First-principles data

We ran r²SCAN on an O interstitial in orthorhombic K2MgSiO4 (Pca2_1) and found that its E_b of one added O atom is -0.81 eV, its relaxation volume of one O interstitial is 10.9 Å3 and its Δμ_tot of the cell upon incorporation of a single O atom is 0.00 μB.

When the (101) surface of orthorhombic YNiGe (Pnma) is calculated with RPBE, the DFT (RPBE) adsorption energy for C* is 2.52 eV.

When orthorhombic CoGaAl2 (Cmcm) is calculated with r²SCAN, the E_f is -0.2 eV per atom.

We ran r²SCAN on cubic Ca6Cu22Ga (Fm-3m) and found that its magnetic moment per atom is 0.0 Bohr magnetons per atom.

When trigonal B6AsP5 (P3m1) is calculated with r²SCAN, the magnetic moment per atom is 0.0 Bohr magnetons per atom.

When Bi4Ga2O9 (P21/c) (carriers: electrons) is calculated with HSE06, the minimum eigenvalue of the electron effective mass tensor at the HSE06 level is 0.98 mₑ, the effective mass m* of electrons along the axis of largest mass from the HSE06 hybrid functional is 3.09 mₑ, the assured electron DOS mass m_de calculated with the HSE06 hybrid functional is 1.38 mₑ, the HSE06 conduction-band complexity factor is 1.6, the assured HSE06 conduction-band complexity factor is 0.6 and the minimum same-k energy spacing from the lowest conduction band to the next near the conduction band minimum in HSE06 is 0.10 eV.

When cubic Zr2RuSb2 (Pn-3m) is calculated with r²SCAN, the bulk modulus B is 118 GPa.

We ran r²SCAN on the (0001) surface of BaZr27Bi18N18 (P3m1) and found that its specific surface energy is 0.2 J m⁻².

We ran PBEsol on tetragonal TiTaW3Cd (P4/nmm) and found that its modulus of rigidity (G) is 90 GPa and its Young modulus is 232 GPa.

We ran r2SCANh on monoclinic Zn16IrP7N24 (Pm) and found that its calculated E_g is 1.6 eV.

When Zr3Cu2P4 (R-3m) is calculated with r²SCAN, the bulk modulus B is 139 GPa.

When the (110) surface of tetragonal Nb38WO40 (P4) is calculated with r²SCAN, the specific surface energy is 1.7 J m⁻².

When the (11-20) surface of rhombohedral Y4Te3S3 (R3m) is calculated with r2SCAN+rVV10, the specific surface energy is 0.6 J m⁻².

When orthorhombic SrLaSbSe4 (Pnma) is calculated with derived from HSE06, and from the study of doping limits (r2SCAN+rVV10, against HSE06's band edges), the energy difference between the n-type and p-type doping limits is 0.29 eV.

When CdO (F-43m) is calculated with r2SCAN+rVV10, the bulk modulus B is 111 GPa. Experimentally, CdO (Fm-3m) has a bulk modulus of 147 GPa (powder, high-pressure X-ray diffraction).

We ran r²SCAN on tetragonal Sc2SnO2 (I4/mmm) and found that its atomic volume is 17 Å3/atom.

When triclinic La2YMgSiN5 (P-1) is calculated with r2SCAN+rVV10, the E_f is -1.5 eV per atom.

When the (10-12) surface of hexagonal TiW4C5 (P6_3/mmc) is calculated with r²SCAN, the vacuum work function is 5.0 eV.

We ran r²SCAN on the (0001) surface of hexagonal PdPt3Pb4 (P-62m) and found that its specific surface energy is 0.4 J m⁻².

We ran RPBE on rhombohedral YMgNiBi2 (R3m) (remark: −0.35 eV on another face) and found that its DFT (RPBE) adsorption energy for H* is -0.15 eV.

When cubic La3Lu2Al3O12 (Ia-3d) is calculated with an estimate of Ce³⁺'s light (PBEsol ΔSCF and a learned potential's force constants), the estimated Ce³⁺ Stokes shift is 0.33 eV and the estimated spectral width of each of the two luminescence bands of trivalent cerium at room temperature is 249 meV.

We ran HSE06+D3 on WBS3 (R3m) and found that its calculated direct band gap is 2.68 eV, its calculated band gap in the presence of spin-orbit coupling is 1.53 eV, its theoretical density is 6.30 g/cc and its energy above the lowest-energy combination of other phases is 15 meV per atom.

When hexagonal ThPt2In (P6_3/mmc) is calculated with r²SCAN, the E_f is -1.1 eV per atom.

When the (11-1) surface of monoclinic MnSnSi2O6 (C2/c) is calculated with r2SCAN+U, the specific surface energy is 0.7 J m⁻².

We ran r²SCAN on hexagonal Zr3Pt2N2 (P6_3/mmc) and found that its magnetic moment per atom is 0.0 Bohr magnetons per atom.

We ran r²SCAN on monoclinic magnesium metaphosphate (C2/c) (nonmagnetic calculation) and found that its calculated direct band gap is 6.70 eV.

When YB3C3 (Pm-3n) is calculated with r²SCAN, the E_f is -0.1 eV per atom.

When GdSeI (Pmmn) is calculated with r2SCAN+rVV10, the largest site-resolved magnetic moment is 6.99 μB, the saturation magnetisation μ_0M_s is 0.00 T and the energetic preference for ferromagnetism over the lowest-lying alternative ordering is -4 meV per magnetic atom.

When orthorhombic Mn4Pd (Immm) is calculated with r²SCAN, the magnetic moment per atom is 0.0 Bohr magnetons per atom.

When hexagonal In3Hf6N4 (P-6m2) is calculated with r²SCAN, the theoretical density is 11.88 g/cc, the energy above the lowest-energy combination of other phases is 79 meV per atom, the cohesive energy is 6.18 eV per atom and the total DOS at the Fermi energy is 0.54 per eV per atom.

We ran r²SCAN on TiWB2 (Amm2) and found that its theoretical density is 10.27 g/cc, its energy above the lowest-energy combination of other phases is 11 meV per atom, its cohesive energy is 7.08 eV per atom and its total DOS at the Fermi energy is 0.18 per eV per atom.

We ran r2SCAN+rVV10 on rhombohedral selenium trioxide (R-3c) and found that its magnetic moment per atom is 0.0 Bohr magnetons per atom.